* rock-salt ScS (space group Fm-3m), +3% biaxial strain in the (111) plane: PET-OMat-S (machine-learned potential) lowest optical-branch frequency at the BZ center (negative for an imaginary mode) 288.7 cm^-1
* orthorhombic In4Ga2As3Sb3 (space group Amm2), at 3 gigapascals: PBEsol cell length a 16.03 Å, unit-cell parameter b 5.535 Å, c-axis length 6.129 Å, mass per unit volume 7.262 g cm⁻³, average nearest-neighbor distance 2.724 Å, shortest bond length from Sb to its first coordination sphere 2.689 Å
* rhombohedral NaYAsBr (space group R3m): HSE06 computed minimum direct band gap 2.887 eV
* In4TeSeS2, nanosheet, uniaxial strain of -1% in the sheet plane, transverse to the shortest primitive vector: r2SCAN cell length a 4.052 Å, unit-cell parameter b 6.883 Å, average nearest-neighbor distance 2.585 Å, vertical height h between the lowest and highest atoms 5.624 Å, shortest bond length from Te to its first coordination sphere 2.808 Å, longest Te–neighbour distance in the first coordination sphere 2.815 Å
* Sr2TiHfO6 (space group Amm2), -1% biaxial strain in the (001) plane: PBE mean atomic volume 13.3 A^3/atom
* monoclinic GeSi2O6 (space group C2): PBEsol (remark: doubtful: it includes the strain energy of another functional's geometry) E_form -2.38 eV per atom
* wurtzite copper monochloride, [1-100] axis strained by +1.6%, remaining dimensions unchanged: r²SCANh (remark: doubtful: it includes the strain energy of another functional's geometry) strain energy 3.364 meV/atom
* MoAl (space group Cmmm): revTPSS mean atomic volume 15.1 A^3/atom
* monoclinic Au2CuSn3 (space group C2/m): MACE-MPA-0 (machine-learned potential) (remark: without LO-TO splitting) top zone-centre optical mode 179 cm^-1
* TaO2F (space group P42/mmc), +3% biaxial strain in the (001) plane: PBE perpendicular strain ε⊥ along the (001) normal -0.316 %
* AgIn (space group P3m1), -0.8% uniaxial strain along [0001]: PET-OMat-S (machine-learned potential) mean atomic volume 21.7 A^3/atom
* tetragonal K2Na3I5 (space group I4/mmm): PET-MAD-S 1.6 (machine-learned potential) lowest optical-branch frequency at the BZ center (negative for an imaginary mode) 23.92 cm^-1
* rhombohedral CoNi2Cu2 (space group R3m), (0001) plane strained biaxially by +1.5%: PBEsol mean atomic volume 10.9 A^3/atom
* orthorhombic SiGe3O8 (space group Immm), (001) plane strained biaxially by -1%: PET-OMat-S (machine-learned potential) strain energy 3.911 meV/atom, mean in-plane stress (negative in compression) -6.827 GPa
* Sb4Se3Te3, nanosheet: PBE ionization potential (IP) 5.11 eV
* ScGaO3 (space group P63/mmc): LDA hole conductivity effective mass (directional harmonic mean) 1.046 m₀
* orthorhombic Nb2SiS (space group Imm2): SevenNet-0 (machine-learned potential) lowest optical-branch frequency at the BZ center (negative for an imaginary mode) 107.0 cm^-1
* orthorhombic Hf3ZrSe8 (space group Amm2): PBE (remark: doubtful: it includes the strain energy of another functional's geometry) E_form -1.06 eV per atom
* orthorhombic lead zirconate titanate 50/50 (Pb2ZrTiO6) (space group Pmm2), at 5 gigapascals: HSEsol computed minimum direct band gap 3.533 eV
* tetragonal Pb3HfTi2O9 (space group P4/mmm): PBE+U lowest optical-branch frequency at the BZ center (negative for an imaginary mode) -161.5 cm^-1
* rhombohedral iron palladium (FePd) (space group R-3m), -3% biaxial (0001) strain at constant perpendicular cell length: PBEsol net magnetization 1.55 μB per atom [experimental value: unstrained Fe0.5Pd0.5 (alloy, Fm-3m): saturation moment per atom 1.604 μB]
* cubic Ni3Zn (space group Pm-3m): optB88-vdW electronic density of states near the Fermi level (within about 0.2 eV) 1.027 states/eV per atom, mean Fermi velocity ⟨vF⟩ 2.491 10⁵ m/s, spin polarisation of the electronic states near the Fermi level -41.28 %, maximum atom-resolved spin moment 0.428 μ_B
* half-Heusler ScPdSb, (110) plane strained biaxially by +1.5%: PBEsol mass per unit volume 7.156 g cm⁻³, average nearest-neighbor distance 2.724 Å, shortest bond length from Sc to its first coordination sphere 2.722 Å, longest Sc–neighbour distance in the first coordination sphere 2.760 Å, perpendicular strain ε⊥ along the (110) normal -1.212 %
* cristobalite-like boron orthophosphate, uniaxial [100] strain of -0.5%: r²SCAN+D4 effective mass of electrons 0.56 m₀